{"formula": "TiTa3Nb2Ru6", "sg": "P4mm", "xc": "optB88-vdW", "remark": "doubtful: it includes the strain energy of another functional's geometry", "heat of formation [eV per atom]": -0.3}
{"formula": "Cu4In3", "sg": "No. 139", "xc": "SOGGA11", "cell volume per atom [Å3/atom]": 18}
{"formula": "Ga5Al3Te3Se5", "sg": "No. 156", "case": "pressure: 2 GPa", "xc": "r2SCAN+D3(BJ)", "cell volume per atom [Å3/atom]": 25}
{"formula": "Hf2Ir2Co2InGa", "sg": "P-4m2", "case": "-2% biaxial strain in the (001) plane", "xc": "PBEsol", "density of states within about 0.2 eV of the Fermi energy [states/eV per atom]": 0.648, "elastic strain energy [meV atom⁻¹]": 13.19, "average in-plane stress (σxx + σyy)/2 (tensile > 0) [GPa]": -6.498}
{"formula": "MgLaYAl", "sg": "No. 216", "xc": "HSE06", "density of states within about 0.4 eV of the Fermi energy [states/eV per atom]": 0.525}
{"formula": "TaMoN2", "sg": "No. 164", "xc": "AM05", "remark": "doubtful: it includes the strain energy of another functional's geometry", "heat of formation [eV per atom]": -1.0}
{"formula": "Ba2RuCdO6", "sg": "No. 225", "xc": "HSE06", "net magnetic moment μ [μ_B/atom]": 0.2}
{"formula": "anti-K2NiF4-type K4OBr2", "case": "under uniaxial strain of +3% in the [110] direction", "xc": "PBEsol", "cell volume per atom [Å3/atom]": 31, "experiment": "unstrained K4OBr2 (I4/mmm): volume = 31.25 Å³/atom (diffraction)"}
{"formula": "HfTe", "sg": "No. 129", "case": "+1.2% biaxial strain parallel to (001)", "xc": "HISS", "density of states within about 0.2 eV of the Fermi energy [states/eV per atom]": 0.535, "average vF [10⁵ m/s]": 3.162}
{"formula": "SbBPAs", "sg": "R3m", "xc": "rev-vdW-DF2", "heat of formation [eV per atom]": 0.0}
{"formula": "GeIBr2", "sg": "No. 12", "xc": "DD-r2SCANH", "computed minimum direct energy gap [eV]": 4.606}
{"formula": "chromium sulfide chloride (CrSCl)", "sg": "No. 59", "xc": "TASK", "net magnetic moment μ [μ_B/atom]": 1.0}
{"formula": "sulfur mononitride (NS)", "sg": "No. 14", "xc": "rev-vdW-DF2", "remark": "doubtful", "directionally averaged hole effective mass (harmonic mean) [m₀]": 2.206}
{"formula": "Ta2CoNiSi2", "sg": "No. 166", "xc": "MGGAC", "computed band gap Eg [eV]": 0.0}
{"formula": "Na2Li2TiS2O2", "sg": "C2/m", "case": "at 4 GPa", "xc": "PET-OMat-S (machine-learned potential)", "cell volume per atom [Å3/atom]": 13}
{"formula": "Co7Sn", "sg": "No. 225", "xc": "PBEsol", "remark": "doubtful", "density of states within about 0.2 eV of the Fermi energy [states/eV per atom]": 1.313}
{"formula": "PdNi2In", "sg": "No. 123", "case": "ε_biax = +2% in the (001) plane, all other strains zero", "xc": "PBEsol", "net magnetic moment μ [μ_B/atom]": 0.2}
{"formula": "C8H10N2O6", "sg": "No. 1", "case": "pressure: 4.5 GPa", "xc": "evGW0@r2SCAN", "computed band gap Eg [eV]": 5.2}
{"formula": "CaNaAuGeS4", "sg": "No. 5", "case": "-4.5% biaxial strain parallel to (010)", "xc": "r2SCAN", "remark": "doubtful: two programs disagree under PBEsol", "elastic strain energy [meV atom⁻¹]": 25.84}
{"formula": "C2I4O2Pt2", "sg": "No. 15", "case": "+0.8% biaxial strain parallel to (010)", "xc": "r2SCAN+D3(BJ)", "length of lattice vector a [Å]": 10.75, "b-axis length [Å]": 8.885, "c [Å]": 13.13, "density [g/cm³]": 5.444, "mean distance to the closest neighbouring atom [Å]": 1.879, "minimum first-shell coordination distance d_min of O [Å]": 1.137}
{"formula": "plutonium trifluoride (PuF3)", "sg": "No. 194", "xc": "LDA", "largest local magnetic moment (spin contribution) [μB]": 4.694}
{"formula": "CaIrO3-type magnesium metagermanate", "case": "pressure: 8 GPa", "xc": "SCAN+rVV10", "computed band gap Eg [eV]": 4.0, "experiment": "MgGeO3 (Pbca) at ambient pressure: optical gap = 5.68 eV (polycrystal, 295 K, diffuse reflectance)"}
{"formula": "CrAl3", "sg": "No. 139", "case": "under uniaxial strain of +1% in the [001] direction", "xc": "PBEsol", "remark": "not the ground state", "elastic strain energy [meV atom⁻¹]": 0.775, "axial stress under uniaxial loading (tensile positive) [GPa]": 1.872}
{"formula": "O1-nickel dioxide", "case": "under uniaxial strain of -1.5% in the [0001] direction", "xc": "HSE06+D3", "effective mass of electrons [m₀]": 0.84}
{"formula": "Y2TiIr3", "sg": "No. 123", "xc": "LAK", "cell volume per atom [Å3/atom]": 19}
{"formula": "Sr2PbB3P3O15", "sg": "No. 5", "case": "under uniaxial strain of +2% in the [100] direction", "xc": "r2SCAN", "length of lattice vector a [Å]": 12.15, "b-axis length [Å]": 6.837, "c [Å]": 6.832, "density [g/cm³]": 4.374, "mean distance to the closest neighbouring atom [Å]": 1.617, "minimum first-shell coordination distance d_min of B [Å]": 1.432}
{"formula": "In6AlP5Sb2", "sg": "No. 160", "case": "+1.2% biaxial strain parallel to (0001)", "xc": "r2SCAN", "computed band gap Eg [eV]": 0.0}
{"formula": "CaFeIrGe2", "sg": "No. 119", "case": "+0.75% biaxial strain parallel to (100)", "xc": "HISS", "computed band gap Eg [eV]": 0.0}
{"formula": "β′-MoO3", "sg": "P21/c", "xc": "PBEsol", "remark": "doubtful", "directionally averaged hole effective mass (harmonic mean) [m₀]": 2.581}
{"formula": "Tl2Te5", "sg": "Cmc21", "xc": "rev-vdW-DF2", "density of states within about 0.4 eV of the Fermi energy [states/eV per atom]": 0.278}
{"formula": "Cd4AsSe2I", "sg": "No. 39", "xc": "HSE06", "energy difference ΔE with respect to the I-42m ordered configuration [meV atom⁻¹]": 3.267}
{"formula": "Hf4ZrSe8Te2", "sg": "No. 156", "case": "pressure: 8 GPa", "xc": "rev-vdW-DF2", "cell volume per atom [Å3/atom]": 22}